First-principles data

At the PBEsol level, KLaSeTe (R3m) (remark: without LO-TO splitting) shows a top zone-centre optical mode of 158 1/cm.

According to HSE06+D3(BJ), C18H10Br2N2O4 (P21/c) (at 1 GPa) has a theoretical band gap Eg of 2.3 eV.

At the PBEsol+DMFT level, CdMnHf2C (P4/mmm) shows a largest local d moment surviving at long times in the paramagnet of 0.564 Bohr magnetons, an instantaneous d-shell moment (maximum over sites) of 2.034 Bohr magnetons and a quasi-particle mass in units of the bare band mass of 1.414.

At the SevenNet-l3i5 (machine-learned potential) level, W2CoAl3 (R-3m) shows an elastic stiffness coefficient c44 of 91.14 GPa, a Poisson's ratio (Voigt–Reuss–Hill average) of 0.333, a longitudinal wave velocity of the polycrystalline aggregate of 6.034 km/s, a speed of sound (shear waves, polycrystal) of 3.020 km/s and a Debye temperature (elastic) of 420.6 K.

At the GW (G0W0 from LDA) level, CuSr2LiO4 (P4/mmm) (on the lattice of LiSr2AgO4) shows a theoretical band gap Eg of 1.8 eV.

In the lab, Sc2Si2O7 (C2/m) shows a density of 3.3 g/cm³ (thortveitite) and a = 6.505, b = 8.501, c = 4.68 Å (295 K, powder X-ray diffraction, on the paper's own axes). At the PBEsol level, thortveitite (scandium disilicate) (C2/m) shows a mass per unit volume of 3.387 g cm⁻³, an average nearest-neighbor distance of 1.715 angstrom, a unit-cell edge length a of 6.487 angstrom, a b lattice parameter of 8.502 angstrom, a cell parameter along the c axis of 4.702 angstrom and a lattice angle β of the conventional cell of 102.6 deg.

According to HSE06, Cu4Pb4TeSSe4 (P-1) (on the lattice of Ba4Cu4TeSSe4) has a theoretical Eg^dir of 0.551 eV.

According to r2SCAN+D3(BJ), C18H18Br2N2O2 (P-1) (at 2 GPa) has a lowest zone-center optical phonon frequency (negative if imaginary) of 53.21 1/cm.

According to MACE-MPA-0 (machine-learned potential), Sn4Ca2Eu (Immm) has a G_Hill of 14.68 GPa, a polycrystalline Young's modulus (Hill) of 38.72 GPa, a Poisson's ratio (Voigt–Reuss–Hill average) of 0.319, a longitudinal wave velocity of the polycrystalline aggregate of 3.185 km/s, a speed of sound (shear waves, polycrystal) of 1.643 km/s and a Debye temperature (elastic) of 174.7 K.

Experimentally, Cu3GeS4 (C2/c) has a volume of 28.57 Å³/atom (296 K, diffraction). At the PBEsol level, Cu3GeS4 (Pmn21) shows a mean atomic volume of 18 A^3/atom.

According to PET-MAD-S 1.6 (machine-learned potential), Li2MgSiS2Se2 (C2) has a ΔEf of -1.2 eV atom⁻¹.

At the SevenNet-l3i5 (machine-learned potential) level, AlB2-type CrB2 (P6/mmm) (-1% uniaxial strain along [0001]) shows an energy relative to the unstrained structure of 0.743 meV/atom and a uniaxial stress (tension positive) of -3.073 GPa.

According to TM, Al4AgMgBa2 (C2/m) has a theoretical band gap Eg of 0.0 eV.

According to r2SCAN, Nb16CuPt (Cmmm) (+1.6% biaxial strain in the (010) plane) has a mean atomic volume of 18 A^3/atom.

At the LDA level, WMgSe4 (P2/c) shows a N(E) within ~0.4 eV of EF of 0.302 states/eV per atom.

At the HSE06 level, RhRuZrMg (P-43m) shows a theoretical band gap Eg of 0.0 eV.